{"compound": "NaInBr4", "space_group": "P3m1", "method": "r²SCAN+D4", "remark": "without LO-TO splitting", "highest zone-center phonon frequency [cm⁻¹]": 183}
{"compound": "Mg2SSe", "space_group": "Cm", "method": "SevenNet-0 (machine-learned potential)", "formation energy [eV per atom]": -1.3}
{"compound": "TmSc", "space_group": "P-6m2", "method": "MACE-MPA-0 (machine-learned potential)", "bulk modulus [GPa]": 44}
{"compound": "HfZrSi2O8", "space_group": "I-4m2", "system": "+3% biaxial strain in the (001) plane, other dimensions held", "experiment": "unstrained HfZrSi2O8 (alloy, I41/amd): highest zone-centre phonon 1014 cm⁻¹ (Raman spectroscopy)", "method": "MACE-MPA-0 (machine-learned potential)", "remark": "without LO-TO splitting", "highest zone-center phonon frequency [cm⁻¹]": 908}
{"compound": "Cu", "space_group": "I4/mmm", "experiment": "Cu (Fm-3m): volume 11.79 Å³/atom (293 K, diffraction)", "method": "SevenNet-0 (machine-learned potential)", "remark": "doubtful", "volume [Å³ per atom]": 12}
{"compound": "ordered TiSi₀.₇₅Ge₀.₂₅", "space_group": "P2/m, No. 10", "method": "SevenNet-l3i5 (machine-learned potential)", "remark": "doubtful; without LO-TO splitting", "highest zone-center phonon frequency [cm⁻¹]": 321}
{"compound": "Ba₂Hf₂As₃Br₃", "space_group": "P-6m2, No. 187", "method": "DFT (PBEsol)", "density [g/cm³]": 6.724, "mean distance to the nearest neighbour [Å]": 2.853, "lattice constant a [Å]": 7.029, "lattice constant c [Å]": 6.326, "mean distance from the As site to its 2 nearest neighbours [Å]": 2.632}
{"compound": "Cu₂InAlO₄", "space_group": "P-3m1, No. 164", "system": "(10-10) biaxial strain, ε = +1%", "method": "PET-OMAD-S+D3(BJ) (machine-learned potential)", "volume [Å³ per atom]": 12}